[SevenNet-l3i5 (machine-learned potential)] BaIn2B2O7 (space group Cmcm): bulk modulus B0 = 68 GPa
[v2-sregTM] YCu2Si2 (space group I4/mmm), at 16 GPa: computed electronic band gap = 0.0 eV
[r2SCAN+D3(BJ)] AgC2Se2O6F6 (space group P-1), in the unit cell of AgC2S2O6F6: computed electronic band gap = 0.0 eV
[DD-PBE0] Cl (space group Cmce): computed electronic band gap = 4.8 eV
[DFT (r2SCAN)] SnHgSe2 (space group P4/mmm): D(E) averaged from about 0.2 eV below to about 0.2 eV above EF = 0.229 states/eV per atom, mean Fermi speed = 8.596 10⁵ m/s
[hybrid DFT (HSE06)] LaLuCu2Ni2 (space group P-3m1), in the unit cell of LaScCu2Ni2: computed electronic band gap = 0.0 eV
[HSE12] ordered Hf0.75Ti0.25RhSi (space group P-1): D(E) averaged from about 0.4 eV below to about 0.4 eV above EF = 0.444 states/eV per atom
[DFT (LDA)] α-yttrium dicarbide: computed electronic band gap = 0.0 eV [experiment: band gap = 0 eV (CaC2 type (C11a), body-centred tetragonal, a metal, no gap)]
[hybrid DFT (HSE06)] B5P2BiSb2 (space group R3m): computed electronic band gap = 0.5 eV
[TPSS] Cr (space group Im-3m), +0.5% biaxial strain in the (001) plane: cell volume per atom = 11 Å^3/atom [experiment: unstrained Cr (Im-3m): volume = 11.99 Å³/atom (diffraction)]
[DFT-PBEsol] Sm2CrMoO8 (space group I-4m2), uniaxial strain ∥ [001]: +4.5%, transverse dimensions constant: net spin moment = 1.0 μB per atom
[DFT-PBEsol] Pb7S5Se2 (space group C2/m), -1.5% (001) biaxial strain: cell volume per atom = 26 Å^3/atom
[BLYP] Sc3GaAl2N6 (space group Cm), -0.8% uniaxial strain along [001]: direction-averaged hole mass mh (harmonic mean) = 0.624 m₀
[WC] Mg2Ta3O8 (space group C2/m), in the unit cell of Mg2V3O8 (remark: doubtful: a missing or small moment may come from starting with too little spin, or none): computed electronic band gap = 0.0 eV
[TPSS] B2 W0.5Mo0.5, +2% (001) biaxial strain: D(E) averaged from about 0.2 eV below to about 0.2 eV above EF = 0.538 states/eV per atom, mean Fermi speed = 6.124 10⁵ m/s, energy difference ΔE with respect to the unstrained lattice = 21.63 meV per atom, mean in-plane stress σ∥ (positive = tensile) = 10.97 GPa
[hybrid DFT (HSE06)] LiCu2AgZrSe4 (space group P-42m), +4.5% shear strain between [001] and [100]: computed electronic band gap = 2.4 eV
[DFT-PBEsol] Na4BaAs2 (space group R-3m), +2% (10-10) biaxial strain: CBM effective mass = 0.07 m₀
[DFT (LDA)] HfNbSnS6 (space group P-31c): D(E) averaged from about 0.4 eV below to about 0.4 eV above EF = 0.248 states/eV per atom
[hybrid DFT (HSE06)] Al5B2P5As2 (space group Imm2): computed electronic band gap = 1.3 eV
[hybrid DFT (HSE06)] BVO (space group Cmcm): median photon energy of the optical transitions = 7.316 eV
[PET-OMat-S (machine-learned potential)] RhPtNiGa (space group F-43m) (remark: without LO-TO splitting): highest phonon wavenumber at q = 0 (without LO–TO splitting) = 205 1/cm
[r2SCAN+rVV10] Ca2Y4Au4ZnAgIn6 (space group Imm2): D(E) averaged from about 0.4 eV below to about 0.4 eV above EF = 0.347 states/eV per atom
[MACE-MPA-0 (machine-learned potential)] Pb2Cd2SnSe5 (space group C2/m) (remark: without LO-TO splitting): highest phonon wavenumber at q = 0 (without LO–TO splitting) = 146 1/cm
[DFT-PBEsol] ordered PbSe0.75Te0.25 (space group Pmmm): cell volume per atom = 30 Å^3/atom
[PBEsol+D3] Li2HgSiS2Se2 (space group Fmm2): CBM effective mass = 0.20 m₀
[DFT (r2SCAN)] VPd6Au2 (space group C2/m): shortest V–neighbor distance in the first coordination shell = 2.717 Å, largest V–ligand distance in the first coordination shell = 2.796 Å
[OFR2] Pb2MgNSb (space group P4/mmm): cell volume per atom = 23 Å^3/atom
[DFT-PBEsol] In2Al5P4As3 (space group R3m): CBM effective mass = 0.34 m₀
[DFT (r2SCAN)] Ta6FeAlGa (space group P-6), uniaxial strain ∥ [0001]: +1%, transverse dimensions constant: D(E) averaged from about 0.2 eV below to about 0.2 eV above EF = 0.544 states/eV per atom, energy difference ΔE with respect to the unstrained lattice = 1.321 meV per atom, σ_uniaxial (tensile > 0) = 2.638 GPa
[SevenNet-l3i5 (machine-learned potential)] Mo2Co3Al (space group Cmmm), at p = 4 GPa: cell volume per atom = 13 Å^3/atom
[HSE06+BSE] lead orthogermanate (space group I4/mmm): median photon energy of the optical transitions = 5.942 eV
[DFT-PBEsol] cesium tetrafluoromanganate(II) (space group I4/mmm): formation energy from the elements = -2.6 eV per atom